r2SCAN predicts that Cu2ZnBr4 [P-42m] has a V/N of 25.2 A^3/atom.
r2SCAN predicts that RbBrClF [P4mm] has a V/N of 28.5 A^3/atom.
r2SCAN gives SrCaZr2O6 [Pmc21] a V/N of 13.4 A^3/atom.
r²SCAN+D4 predicts that GeAsSe [C2/m] has a V/N of 26.7 A^3/atom. Measurements on GeAsSe (Pnna) find a volume of 24.94 Å³/atom (diffraction).
r²SCAN+D3 predicts that BaN [C2/m] has a V/N of 24.1 A^3/atom.
r2SCAN gives full-Heusler DyPd2Pb a V/N of 19.9 A^3/atom.
r2SCAN predicts that cristobalite-type BPO4 [I-4] has a V/N of 10.5 A^3/atom. As measured, it has a volume of 10.38 Å³/atom (diffraction).
r²SCAN+rVV10 predicts that ice XI (H2O) has a V/N of 9.9 A^3/atom. Experimentally, H2O (Cmc21) has a volume of 10.72 Å³/atom (diffraction).
r2SCAN predicts that Mg2B2O5 [P-1] has a V/N of 9.5 A^3/atom. In experiments on it, the volume is 9.52 Å³/atom (296 K, diffraction).
r2SCAN gives CsCl-type TbZn a V/N of 22.6 A^3/atom. Measurements on TbZn (Pm-3m) find a volume of 22.67 Å³/atom (diffraction).
r2SCAN predicts that YZnGa [P63mc] has a V/N of 19.9 A^3/atom.
r2SCAN gives Rb3TaO4 [Pmmn] a V/N of 22.4 A^3/atom.